First-principles data

Crystal & Symmetry & System & Theory & Remark & Result & measured \\
\hline
2H-GaSb(11-20) surface & - & film 12.8 angstroms in thickness & DFT (r2SCAN) & - & electron affinity 3.9 eV & GaSb (F-43m): electron affinity 4.06 eV (approximate value) \\
MgS & P63mc & (10-10) surface, 10.5 Å film & r2SCAN+rVV10 & - & electron affinity 3.8 eV & - \\
Mo2 S2 Se1 Te1 & - & Fe substituting for Mo (next to 3 S, 2 Se and 1 Te) in a sheet, dopant: Fe, 25% & hybrid DFT (HSE06) & - & net spin moment of the cell 2 μB; largest spin moment on one atom 3.041 μB & - \\
MgTa2O6 & P42/mnm & (001) surface, 4.6 Å film & DFT-PBEsol & - & surface energy 2.8 J/m2 & - \\
CaSeO4 & I41/a & neutral Se vacancy, 24-atom cell & DFT (LDA) & - & net spin moment of the cell 2 μB; largest spin moment on one atom 0.537 μB & - \\
WMoN2 & Pmm2 & (100) surface, 4.3 Å film & PET-OMAD-S (machine-learned potential) & - & surface energy 2.3 J/m2 & - \\
monoclinic Ga2O3 & - & Hg substituting for Ga (4-fold site), dopant: Hg, 25% & r2SCAN+D3(BJ) & - & net spin moment of the cell 1 μB; largest spin moment on one atom 0.344 μB & - \\
Ag4 Ba2 Hf1 O8 Zr1 & P-1, triclinic & - & DFT-PBEsol & doubtful & hole mass (harmonic mean over directions) 1.580 m_e & - \\
corundum-type In2O3 & R-3c & (0001) surface, 4.9 Å film & DFT-PBEsol & - & electron affinity 4.6 eV & In2O3 (Ia-3): electron affinity 4.5 eV \\
β-GaTe & - & 2D form, 1L nanosheet & r2SCAN+D3(BJ) & doubtful: it includes the strain energy of another functional's geometry & formation energy -0.4 eV/atom & - \\
Na1 Si2 & P4132, cubic & neutral antisite Na on the Si sublattice, 24-site supercell, μ_Na at the Na-rich limit & PET-MAD-S 1.6+D3(BJ) (machine-learned potential) & - & formation energy 0.8 eV & - \\
Pt1 Si2 Zr1(100) surface & Pmn21, orthorhombic & film 4.1 angstroms in thickness & WC & - & work function 4.3 eV & - \\
Ga6PAs5 & P3m1 & neutral As vacancy (site 2 of 5), 36-atom cell & DFT-PBEsol & - & calculated gap between filled and empty levels 0.000 eV & - \\
NbMoSSe3 & P3m1 & neutral Mo-on-Nb antisite, 24-atom cell & DFT-PBE & doubtful & density of states within about 0.4 eV of the Fermi level 0.321 states/eV per atom & - \\
monoclinic InGaO3 & C2/m & (100) surface, 6.4 Å film & PBE+D3(BJ) & doubtful: it includes the strain energy of another functional's geometry & surface energy 0.7 J/m2 & - \\
Pb5Se4Te & R-3m & (11-20) surface, 8.7 Å film & DFT-PBEsol & - & ionization potential 4.8 eV & - \\
Li1 Na1 O6 Ta2 & R3, rhombohedral & - & DFT-PBEsol & - & lattice constant a 5.345 Å; lattice constant c 13.74 Å & - \\
Sr2ZrTiO6 & I4/m & (100) surface, 5.7 Å film & DFT-PBE & - & electron affinity 1.8 eV & - \\
ordered Mg0.25Zn0.75O & Pm, monoclinic & neutral O vacancy (site 4 of 4), 32-atom cell, μi = μi(pure element) & DFT-PBE & doubtful: it includes the strain energy of another functional's geometry & formation energy 4.4 eV & - \\
Hf2 S6 Zr1 & R-3, rhombohedral & neutral antisite Hf on the Zr sublattice, 36 atoms per supercell & r2SCAN+rVV10 & - & calculated widest gap near the Fermi level 1.082 eV; calculated gap between filled and empty levels 1.082 eV & - \\
Ge1 Hf1 N4 Si1 & Pm, monoclinic & - & DFT-PBEsol & doubtful & hole mass (harmonic mean over directions) 1.546 m_e & - \\
Al1 N3 Sc2(001) surface & Immm, orthorhombic & film 18.3 angstroms in thickness & DFT-PBE & - & electron affinity 2.6 eV & - \\
ordered AlP0.5As0.5(11-20) surface & P3m1, trigonal & film 11.9 angstroms in thickness & hybrid DFT (HSE06) & - & calculated smallest direct gap 2.370 eV & - \\
3R-MoSe2 & - & 2D form, 3-layer & optB86b-vdW & doubtful & ionization potential 5.0 eV & - \\
Ag1 Ca1 P1(10-10) surface & P-62m, hexagonal & film 18.0 angstroms in thickness & PBE+D3(BJ) & doubtful: it includes the strain energy of another functional's geometry & surface energy 1.4 J/m2 & - \\
Ba2 Mg1(101) surface & I4/mcm, tetragonal & film 14.0 angstroms in thickness & DFT-PBEsol & - & mean distance to the nearest neighbour 3.612 Å; distance between the film's outermost nuclei 12.08 Å; shortest distance between two atoms 3.403 Å & - \\
Co1 La1 Ni4 & Cmmm, orthorhombic & - & MACE-MPA-0 (machine-learned potential) & - & volume 14 Å³/atom & - \\
ordered Ga0.5Al0.5N & P3m1, trigonal & - & DFT (r2SCAN) & - & static dielectric constant 9 & - \\
ZrTiO4 & Pc & (010) surface, 5.0 Å film & DFT-PBEsol & - & calculated band gap 3.3 eV & bulk ZrTiO4 (alloy, Pbcn): band gap 3.65 eV (diffuse reflectance at room temperature) \\
O2 Si1(110) surface & I-4, tetragonal & film 18.8 angstroms in thickness & PBE+D3 & - & electron affinity 4.2 eV & O2 Si1 (amorphous): electron affinity 0.9 eV (300 K, approximate) \\
MgCdZnO3 & Imm2 & (100) surface, 10.0 Å film & HSE06@PBE & - & calculated smallest direct gap 2.277 eV & - \\
Mn2 Mo1 Si1 & Fm-3m, cubic & neutral Si vacancy, 32 atoms per supercell & DFT-PBEsol & doubtful: the average over energy may be far from the value at the Fermi level itself, and can even change the other way & spin polarisation near the Fermi level -27.89 % & - \\